When bulk PbF2 (cubic, Fm-3m) is measured, the band gap is 5.0 eV. Calculations on the fluorite-type PbF2(1 1 1) surface (6.9 Å slab) with DFT-HSE06 yield a theoretical smallest direct gap of 6.008 eV.
Calculations on SbTaS2Se2 (space group P-6m2, hexagonal) with PBE+D3(BJ) yield a density of states within about 0.4 eV of the Fermi level of 0.550 states/eV per atom.
Experiment gives bulk ZrO2 (P21/c) a band gap of 5.5 eV. With HSE06@PBE, we obtain for the (001) surface of monoclinic ZrO2 (space group P21/c) (7.8 Å film) a theoretical band gap of 5.8 eV.
With EAM (force field), we obtain for the D03 Cu3Al(1 1 0) surface (6.2 Å slab) a surface energy of 1.3 J/m2.
Calculations on La3Pt2 (space group R-3) with DFT-PBEsol yield a formation energy of -0.9 eV/atom.
In experiments on SiO2 (amorphous), the electron affinity is 0.9 eV (298 K). Calculations on the alpha-cristobalite SiO2(0 0 1) surface (space group P43212, tetragonal) (15.5 Å slab) with DFT-r2SCAN yield an electron affinity of 3.7 eV.
With SevenNet-l3i5 (machine-learned potential), we obtain for Cd at the Al position (Cd_Al) (next to 4 As) in ordered AlP0.25As0.75 (space group Pmm2, orthorhombic) (substitution level 1/16) a substitution energy of 0.9 eV.
Calculations on Sr2TiMnO6 (space group Fm-3m) with DFT-PBEsol (remark: not the ground state) yield a largest spin moment on one atom of 2.575 μB.
When the (110) surface of ZnTe (F-43m) is measured, the ionisation energy is 5.76 eV ((110) face). Calculations on the ZnTe(1 1 0) surface (10.9 Å slab) with DFT-PBE yield an ionization potential of 5.2 eV.
With DFT-r2SCAN, we obtain for Br at the S position (Br_S) (site 3 of 3) in Pb3S2Se (space group P-1, triclinic) (substitution level 1/12) (remark: doubtful) a substitution energy of -0.1 eV.
Experiment gives the (001) surface of TaC (Fm-3m) a work function of 4.3 eV ((001) face, experiment quoted from Aizawa). With DFT-r2SCAN, we obtain for the cubic TaC(0 0 1) surface (6.7 Å slab) a work function of 3.5 eV.
With PBEsol0, we obtain for BiBr3 (space group C2/m, monoclinic) a theoretical band gap of 4.1 eV.